DFT results

| crystal | space group | system | theory | remark | result | observed |
|---|---|---|---|---|---|---|
| B7N8Sb | P-6m2 | - | PET-OMat-S (machine-learned potential) | doubtful: it includes the strain energy of another functional's geometry | ΔH_f 0.34 eV/atom | - |
| In3P2Sb | Imm2 | - | PBE+D3(BJ) | - | lowest zone-center optical phonon frequency (negative if imaginary) 44.59 cm-1 | - |
| NbSTe | P-6m2 | - | DFT (LDA) | doubtful: it includes the strain energy of another functional's geometry | ΔH_f -0.83 eV/atom | - |
| matlockite (ClFPb) | P4/nmm | - | DFT-PBEsol | - | calculated band gap 3.28 eV | band gap 5.2 eV (single crystal, reflection spectroscopy) |
| AuCu3-type ScIn3 | Pm-3m | -0.5% biaxial strain in the (111) plane | PET-OMat-S (machine-learned potential) | - | energy relative to the unstrained structure 0.312 meV atom⁻¹; average in-plane stress (tensile positive) -0.421 GPa | - |
| KO2Sc | R-3m | biaxially strained by +1.6% in the (0001) plane | GW (G₀W₀@PBE) | - | calculated minimum direct band gap 5.954 eV | - |
| Al3O6Y | C2/m | - | vdW-DF | - | calculated band gap 4.70 eV | - |
| NiW3 | Pm-3m | - | DFT-PBE | - | ΔH_f 0.18 eV/atom | - |
| Li2ScSbS4 | C2/m | - | DFT-PBE | - | mean atomic volume 19.4 A^3/atom | - |
| hcp elemental silver | P63/mmc | - | PET-OMat-S (machine-learned potential) | - | mean atomic volume 17.9 A^3/atom | volume 17.81 Å³/atom (diffraction) |
| O4Y2Zn | I4/mmm | under 4 GPa pressure | DFT-PBE | - | calculated minimum direct band gap 1.669 eV | - |
| B6Er2Ni3 | Cmmm | - | DFT-PBE | - | mean atomic volume 10.4 A^3/atom | volume 10.46 Å³/atom (diffraction) |